DFT results

Formula; Symmetry; System; expt.; Theory; Remark; Result
Mg₂YCP; P4mm; -; -; r²SCAN; -; E_form -0.63 eV per atom
Tl₂LiScF₆; Fm-3m; pressure: 6 GPa; -; GGA-PBE; -; K0 73 GPa
La₂YTiO₆; P3m1; -; -; SevenNet-l3i5 (machine-learned potential); without LO-TO splitting; maximum zone-center phonon frequency (no LO-TO splitting) 568 cm-1
beta-HgS; F-43m; -; volume 25.05 Å³/atom (diffraction); MACE-MPA-0+D3(BJ) (machine-learned potential); -; atomic volume 26.1 Å^3/atom